DFT results

When Sc3BN4 (Pm) is calculated with PBE0, the calculated band-gap energy is 2.3 eV.
We ran DFT (r2SCAN) on β-tritin tetranitride and found that its calculated band-gap energy is 0.5 eV. In experiments on Sn3N4 (Fd-3m), the band gap is 1.6 eV (powder, soft X-ray absorption and emission spectroscopy).